Crystal; Symmetry; System; measured; Functional; Remark; Calculated band gap [eV]
lillianite (Pb3Bi2S6); -; -; -; HSE06+D3; -; 1.10
rock-salt PbTe; Fm-3m; -; band gap 0.19 eV (rock salt, 4 K, earlier experiment); BLYP; -; 1.00
LaCuOSe; P4/nmm, No. 129; -; band gap 2.8 eV (powder, diffuse reflectance absorption edge); DFT (PBEsol); -; 1.42
BaB6; Pm-3m; on the r2SCAN structure; -; HSE06 with spin-orbit coupling; -; 0.39
AgVO2(IO3)2; Pccn, No. 56; -; -; HSE06+D3; -; 2.92
rock salt PbSe; Fm-3m, No. 225; -; band gap 0.26 eV (295 K, optical absorption edge); HSE06, corrected for spin-orbit coupling; -; 0.20
marcasite FeTe2; Pnnm; -; band gap 0.92 eV (thermal gap); PBE0; -; 1.97
ferberite (FeWO4); -; -; -; HSE06+D3; D3 may have made this false; 2.26
tetragonal PbTiO3; P4mm, No. 99; -; -; HSE06+D3; -; 2.89
Ag2MoI4O14; C2/c; on the r2SCAN structure; -; B3LYP; -; 3.51
CuFeSe2; P-42m, No. 111; -; -; r²SCAN+rVV10; -; 0.57
orthorhombic perovskite ScAlO3; -; -; -; r²SCAN0; -; 7.77
BaAl4Se7; Pc, No. 7; -; -; revPBE; -; 2.41
CsCl-type TlI; Pm-3m, No. 221; -; TlI (Cmcm): band gap 2.8 eV; BLYP; -; 2.10
ilmenite-type NaBiO3; -; at the r²SCAN equilibrium geometry; band gap 2.62 eV; evGW0; -; 3.26
MoBr3; Pmmn, No. 59; -; -; optB88-vdW; -; 1.22